Calculated properties

Within r²SCAN, cubic FeNiSb [#216] (remark: not the ground state) is found to have a ΔH$_f$ of 0.0 eV per atom.
Within GGA-PBE, In3Li5O4 [C2/m] is found to have a ΔH$_f$ of -1.2 eV per atom.
rhombohedral Sn$_2$Cu$_3$Co$_3$ [#166] was studied in LDA (remark: doubtful: it includes the strain energy of another functional's geometry), where its ΔH$_f$ equals 0.1 eV per atom.
Ge3Sn [P3m1] was studied in GGA-PBE, where its ΔH$_f$ equals 0.1 eV per atom.
Within vdW-DF2, hexagonal W$_2$SbP$_2$ [#194] (remark: doubtful: it includes the strain energy of another functional's geometry) is found to have a ΔH$_f$ of 0.6 eV per atom.
hexagonal Ag$_2$Mg [#194] was studied in r²SCAN (remark: doubtful: it includes the strain energy of another functional's geometry), where its ΔH$_f$ equals -0.1 eV per atom.
monoclinic W$_4$Se$_5$Te$_3$ [#6] was studied in rev-vdW-DF2, where its ΔH$_f$ equals -0.3 eV per atom.
hexagonal germanium selenide [#186] was studied in LDA, where its ΔH$_f$ equals -0.1 eV per atom. Experimentally, GeSe (Pnma) has a formation enthalpy of -50.3 kJ/mol (298.15 K, fluorine combustion calorimetry).
Within GGA-PBE, alpha-CsPbI3 [Pm-3m] is found to have a ΔH$_f$ of -1.1 eV per atom. As measured, CsPbI3 (Pnma) has a formation enthalpy of -538.9 kJ/mol (solution calorimetry in DMSO).
Within GGA-PBE, monoclinic AlY$_3$O$_6$ [#8] (remark: doubtful: it includes the strain energy of another functional's geometry) is found to have a ΔH$_f$ of -3.2 eV per atom.
tetragonal ZrBi$_2$PbO$_6$ [#121] was studied in SevenNet-l3i5 (machine-learned potential), where its ΔH$_f$ equals -1.4 eV per atom.
Within LDA, monoclinic Pt$_3$MgN$_3$F$_3$ [#6] is found to have a ΔH$_f$ of -0.8 eV per atom.
cubic PbAsO$_3$ [#225] was studied in MACE-MPA-0 (machine-learned potential), where its ΔH$_f$ equals -1.2 eV per atom.
rhombohedral Pb$_4$C$_3$Ge [#160] was studied in r2SCAN+rVV10 (remark: doubtful: it includes the strain energy of another functional's geometry), where its ΔH$_f$ equals 1.2 eV per atom.
SnSiC2 [I-42d] was studied in PBE+D3(BJ), where its ΔH$_f$ equals 0.2 eV per atom.
Within r2SCAN+rVV10, cubic AgNb [#221] is found to have a ΔH$_f$ of 0.6 eV per atom.